Calculated properties

| Crystal | Space group | expt. | Theory | Atomic volume [Å^3/atom] |
|---|---|---|---|---|
| MgSeF6 | P2_1/c, no. 14 | - | DFT-r2SCAN | 13.2 |
| NiTi(PO4)2 | P2_1/m, no. 11 | - | r2SCAN+U | 11.4 |
| Ca5FePb3 | P6_3/mcm, no. 193 | - | DFT-r2SCAN | 29.3 |
| CsHI6 | P-1, no. 2 | - | r2SCAN+rVV10 | 45.5 |
| Ti3Ni2Ir | Cmmm, no. 65 | - | DFT-r2SCAN | 13.9 |
| Sr2InNbO6 | C2/m, no. 12 | Sr2InNbO6 (P21/c): volume = 13.36 Å³/atom (diffraction) | DFT-r2SCAN | 13.4 |
| BaAuAs | P-6m2 | - | r2SCAN+rVV10 | 27.1 |
| K2PO3F (potassium monofluorophosphate) | Pnma, no. 62 | volume = 16.29 Å³/atom (diffraction) | DFT-r2SCAN | 16.1 |
| CoPd6Zn5 | Immm, no. 71 | - | DFT-r2SCAN | 13.9 |
| K2Os(NO)(NO2)2Cl3 | P2_1/m, no. 11 | K2Os(NO)(NO2)2Cl3 (P-1): volume = 18.79 Å³/atom (diffraction) | DFT-r2SCAN | 19.0 |
| RbTl2TiI6 | P1, no. 1 | - | r2SCAN+U+rVV10 | 43.5 |
| Dy3O4Br | Cmcm, no. 63 | - | DFT-r2SCAN | 17.2 |
| VMn2NiP2 | Pmc21 | - | DFT-r2SCAN | 12.2 |
| Sr2Rh4SnGe3 | P-4m2, no. 115 | - | DFT-r2SCAN | 19.5 |
| Li4SiSe4 | Cmcm | - | DFT-r2SCAN | 21.3 |
| LaRh3 | P6_3/mmc, no. 194 | LaRh3 (R-3m): volume = 18.06 Å³/atom (diffraction) | DFT-r2SCAN | 18.1 |
| CsW3Cl9 | P-3 | - | r2SCAN+U+rVV10 | 25.0 |
| La3Co4Zn2 | C2/m | - | DFT-r2SCAN | 19.9 |
| Ag2PbSiF8 | P2/m, no. 10 | - | DFT-r2SCAN | 14.3 |
| Y3InO | P-1, no. 2 | - | r2SCAN+rVV10 | 25.6 |
| PuBrCl2 | Cc | - | r2SCAN+U | 34.7 |
| La6Si2AsTe3 | C2/m | - | r2SCAN+rVV10 | 32.1 |
| Ce6S5Cl | C2/m, no. 12 | - | DFT-r2SCAN | 24.4 |
| Ti3PdC | Imma | - | DFT-r2SCAN | 14.2 |
| HfZr3Pd12 | P4/mmm, no. 123 | - | DFT-r2SCAN | 15.9 |
| RbLiHg2F8 | P-1, no. 2 | - | DFT-r2SCAN | 16.3 |
| CuZrF6 (copper(II) hexafluorozirconate) | I4/mmm, no. 139 | - | r2SCAN+U | 16.2 |
| IrPd2Al8 | C2/m, no. 12 | - | DFT-r2SCAN | 15.8 |
| CePt4P2 | Pnma, no. 62 | volume = 16.82 Å³/atom (295 K, diffraction) | DFT-r2SCAN | 17.1 |
| K3Hg2Cl7 | I4/mmm, no. 139 | - | r2SCAN+rVV10 | 29.3 |
| AgSbS2 (silver antimony sulfide) | Fdd2, no. 43 | AgSbS2 (C2/c): volume = 23.17 Å³/atom (diffraction) | DFT-r2SCAN | 22.2 |
| LiCd2GaS4 | I-42m, no. 121 | - | DFT-r2SCAN | 22.7 |